DFT results

[PET-OMAD-S (machine-learned potential)] bcc Nb, -0.75% (001) biaxial strain: volume = 17 Å³ per atom; vs measured: unstrained Nb (Im-3m): volume 17.98 Å³/atom (diffraction)
[SevenNet-0 (machine-learned potential)] Nb₄CN₃ (Cmmm), shear strain of +3.38% between the [001] and [010] directions: energy relative to the unstrained cell = 1.898 meV/atom, shear stress = 1.635 GPa
[BLYP] VMn₂Hf (Fm3̄m) (remark: doubtful): magnetic moment = 0.1 μB per atom
[DFT (PBE)] ordered GaP₀.₄As₀.₄Sb₀.₂ (R3m), +3% (0001) biaxial strain: lattice constant a = 4.184 Å, lattice constant c = 49.25 Å, density = 4.552 g/cm³, mean distance to the nearest neighbour = 2.464 Å, shortest distance from As to its first shell of neighbours = 2.489 Å, longest distance from As to its first shell of neighbours = 2.540 Å
[SevenNet-0+D3(BJ) (machine-learned potential)] BiIn₂SbTe₆ (R3m), -1% (001) biaxial strain: volume = 31 Å³ per atom
[DFT (PBE)] Au₂Na₃Ag₃Se₄ (Cm): mean distance from the Au site to its 11 nearest neighbours = 3.467 Å
[DFT-LDA] NaSH (R3m): formation energy = -0.9 eV per atom; vs measured: NaSH (R-3m): formation enthalpy -56.3 kcal/mol
[r2SCAN meta-GGA] NaLaHf2O6 (P4/mmm) (remark: doubtful): electron effective mass = 1.19 electron masses
[rev-vdW-DF2] Sn₂ZnO₃ (Cmme): theoretical band gap = 0.0 eV
[DFT (PBEsol)] Mg2LaTe3F (P-6m2), +2.4% biaxial strain in the (0001) plane, other dimensions held: static dielectric constant = 23
[r2SCAN+D3(BJ)] AlB₃N₄ (Imm2), at 6 GPa: longest distance from Al to its first shell of neighbours = 1.683 Å, change in volume = -10.93 %
[HSE06@PBE] Cs4CdPb3Br12 (Im-3m), +1.2% biaxial strain in the (001) plane: theoretical smallest direct gap = 3.024 eV
[PBE+D3(BJ)] NbMo₂ReS₈ (P6̄m2), -1.5% (0001) biaxial strain: lattice constant a = 3.153 Å, lattice constant c = 23.83 Å, density = 5.886 g/cm³, mean distance to the nearest neighbour = 2.406 Å, shortest distance from Mo to its first shell of neighbours = 2.398 Å, longest distance from Mo to its first shell of neighbours = 2.403 Å
[r2SCAN+D3(BJ)] SnMoS₄ (P6̄m2): formation energy = -0.6 eV per atom
[BLYP] CdMg4S5 (R3m): volume = 25 Å³ per atom
[SevenNet-0+D3(BJ) (machine-learned potential)] TiSi₃O₈ (C2/m), (010) plane strained biaxially by +2.25%, remaining dimensions unchanged: energy relative to the unstrained cell = 14.97 meV/atom, mean in-plane stress, positive in tension = 11.57 GPa